{"formula": "BiSbTe3", "sg": "No. 12", "xc": "r2SCAN", "volume [Å³/atom]": 35.2}
{"formula": "titanium tantalum niobium carbide (TiTaNbC3)", "sg": "No. 156", "case": "substitutional tin on the tantalum site, 1 in every 4 substituted", "xc": "r2SCAN", "density of states within about 0.4 eV of the Fermi level [states/eV per atom]": 0.294}
{"formula": "Cr2BrCl5", "case": "2D sheet", "xc": "PBEsol", "remark": "doubtful", "electron affinity [eV]": 4.67}
{"formula": "(010)-oriented GeSc2SeTe3 surface", "sg": "No. 44", "case": "film thickness 8.8 Å", "xc": "PBE", "surface energy [J/m2]": 0.30}
{"formula": "α-quartz GeO2", "sg": "P3221", "case": "(0001) surface, 7.6 Å film", "xc": "WC", "calculated band gap [eV]": 2.85, "experiment": "bulk GeO2 (hexagonal, quartz type, P3121): band gap = 6.6 eV"}
{"formula": "scandium aluminum oxide (ScAlO3)", "sg": "No. 12", "xc": "PBEsol", "volume [Å³/atom]": 11.2, "experiment": "ScAlO3 (Pnma): volume = 9.30 Å³/atom (283 K, diffraction)"}
{"formula": "SnSiO4", "sg": "No. 4", "xc": "mBJ", "calculated widest gap near the Fermi level [eV]": 5.217, "calculated gap between filled and empty levels [eV]": 5.217}
{"formula": "(110)-oriented zinc-blende BN surface", "case": "film thickness 15.3 Å", "xc": "PBEsol", "surface energy [J/m2]": 3.17}
{"formula": "potassium sodium aluminum arsenide (K2NaAlAs2)", "sg": "No. 72", "xc": "LDA", "calculated smallest direct gap [eV]": 1.115}
{"formula": "molybdenum cobalt nickel silicide (MoCoNi3Si7)", "sg": "No. 160", "case": "neutral molybdenum antisite on the silicon site (site 7 of 7), pure-element reservoirs, 36-atom supercell", "xc": "SevenNet-0 (machine-learned potential)", "defect formation energy [eV]": -0.45}
{"formula": "Hf-Co compound HfCo2", "sg": "No. 227", "case": "substitutional iron on the cobalt site, 1 in every 16 substituted", "xc": "PBEsol", "lattice constant a [Å]": 6.787, "mean distance from the doped site to its 6 nearest neighbours [Å]": 2.387, "change in volume per atom [%]": 0.786}
{"formula": "Ru4GeSi3", "sg": "No. 146", "case": "neutral ruthenium vacancy defect (next to 1 Ge, 6 Ru and 6 Si), pure-element reservoirs, 32-atom supercell", "xc": "PBEsol", "defect formation energy [eV]": 1.55}
{"formula": "MgZn4S4Se", "sg": "R3m", "case": "neutral Zn vacancy (site 3 of 4), 30-atom cell", "xc": "r²SCAN+D4", "remark": "doubtful: the moment doesn't fit the electron count, so bands are partly filled on this k-mesh", "net spin moment of the cell [μB]": 1.75, "largest spin moment on one atom [μB]": 0.230}
{"formula": "indium aluminum arsenide (InAl3As4)", "sg": "No. 8", "case": "(010) surface plane, film thickness 4.1 Å", "xc": "r2SCAN", "electron affinity [eV]": 3.60}
{"formula": "strontium hafnium tin oxide (Sr2HfSnO6)", "sg": "No. 12", "xc": "SCAN", "remark": "doubtful: it includes the strain energy of another functional's geometry", "energy of formation [eV/atom]": -3.17}
{"formula": "AlBN2", "sg": "P3m1", "case": "neutral B-on-Al antisite, 36-atom cell", "xc": "PBEsol", "mean outward shift of the defect site's first shell of neighbours [Å]": -0.195, "largest shift of a host atom [Å]": 0.199}